Calculated properties

crystal & symmetry & measured & theory & bulk modulus [GPa] \\
\hline
Cu$_3$VTe$_4$ (copper vanadium telluride) & P3m1 & - & r2SCAN+rVV10 & 65 \\
L21 Fe$_2$TaAl & - & - & r²SCAN & 242 \\
Cu$_3$Ru$_4$O$_{12}$ & Im$\bar{3}$ & - & r²SCAN & 241 \\
Pd$_3$Tl & P6$_3$/mmc & - & r²SCAN & 146 \\
Be4SeS3 & P-43m & - & r2SCAN+rVV10 & 94 \\
Bi$_4$As$_2$S$_3$ & P$\bar{3}$m1 & - & r2SCAN+rVV10 & 44 \\
pyrochlore yttrium pyrogermanate & Fd$\bar{3}$m & - & r2SCAN+rVV10 & 221 \\
Rb2ZnBeFeTe4 & C2/c & - & r2SCAN+rVV10 & 25 \\
Li$_2$MgSnS$_4$ & Pc & - & r2SCAN+rVV10 & 40 \\
PdRuSbTe$_3$ & Pca2$_1$ & - & r2SCAN+rVV10 & 103 \\
barytocalcite barium calcium carbonate & - & bulk modulus = 57 GPa (barytocalcite, monoclinic, single crystal, 300 K, high-pressure single-crystal and powder XRD) & r²SCAN & 63 \\
C40 tantalum disilicide & P6$_2$22 & bulk modulus = 192.5 GPa (295 K, resonant ultrasound spectroscopy) & r2SCAN+rVV10 & 199 \\
FeScSi2O7 & C2 & - & r2SCAN+U & 176 \\
ZnAl$_2$P$_2$S & Pmn2$_1$ & - & r²SCAN & 85 \\
ZnBeS$_2$ & Cm & - & r²SCAN & 87 \\
TcTe$_7$S$_4$O$_{27}$F & P1 & - & r2SCAN+rVV10 & 35 \\
ZrIrAl$_5$ & P4/mmm & - & r²SCAN & 127 \\
ScGeSe & P4/nmm & - & r2SCAN+rVV10 & 87 \\
Hg$_2$Br$_3$F & C2/m & - & r2SCAN+rVV10 & 10 \\
NbV$_3$Re$_4$ & I4/mmm & - & r²SCAN & 294 \\
ScTi2N3 & P4/nmm & - & r²SCAN & 260 \\
TiO(NO$_3$)$_2$ (titanyl nitrate) & Fdd2 & - & r2SCAN+U+rVV10 & 50 \\
MoSb2O8 & P21 & - & r²SCAN & 105 \\
Sc$_2$Ti$_3$Si$_4$ & Pnma & - & r²SCAN & 124 \\